First-principles data

Formula	Symmetry	experiment	Theory	Remark	Highest-frequency Γ mode without LO–TO splitting [cm^-1]
wurtzite gallium monoarsenide	P6₃mc	GaAs (P63mc): highest zone-centre phonon 267 cm⁻¹ (nanostructure, Raman scattering at room temperature)	DFT (PBEsol)	without LO-TO splitting	268